1. ScGa2AlN4 (P3m1), at 8 GPa: WC theoretical Eg^dir 2.720 eV
2. Ba₂ZrTiO₆ (P4mm, #99), +3% biaxial strain in the (001) plane: DFT-PBEsol theoretical Eg^dir 2.320 eV
3. ScInAlN3 (P3m1), -2.25% biaxial strain in the (10-10) plane: mBJ theoretical Eg^dir 3.142 eV
4. InAlN₂ (P3m1, #156): GW (G0W0@PBE) theoretical Eg^dir 1.676 eV [expt.: Al0.5In0.5N (alloy, wurtzite, P63mc): optical gap = 2.56 eV (film, sputtered on sapphire, degenerate n-type 10^20-10^21 cm-3, Burstein-Moss shifted)]
5. B4 MgSe: HSE03 theoretical Eg^dir 3.445 eV [expt.: MgSe (zincblende, F-43m): band gap = 4.0 eV]
6. zinc-blende GaAs (F-43m): DFT-PBEsol theoretical Eg^dir 0.419 eV [expt.: band gap = 1.42 eV (sphalerite, 298 K)]
7. Mg₂Zn₂STe₃ (Cm, #8): PBEsol+U theoretical Eg^dir 1.221 eV
8. Mg₃Se₂Te (P3m1, #156), -0.75% biaxial strain in the (0001) plane: hybrid DFT (HSE06) theoretical Eg^dir 2.521 eV
9. SiGe (Cm, #8), +0.75% shear strain between [001] and [010]: DFT-PBE theoretical Eg^dir 0.519 eV
10. K₂TaNbO₆ (R3m, #160): r²SCAN+rVV10 theoretical Eg^dir 2.652 eV
11. NaBiTe2 (I41/amd), +6.75% shear strain between [110] and [001]: hybrid DFT (HSE06) (remark: doubtful: the cells may differ in a second way, such as a distortion that only some of them made, so their differences needn't come from the stated change) theoretical Eg^dir 1.014 eV
12. Ga₂TeSe (R3m, #160): rVV10 theoretical Eg^dir 0.343 eV [expt.: GaTe0.5Se0.5 (alloy, monoclinic, C2/m): band gap = 1.8 eV (nanostructure, photoluminescence)]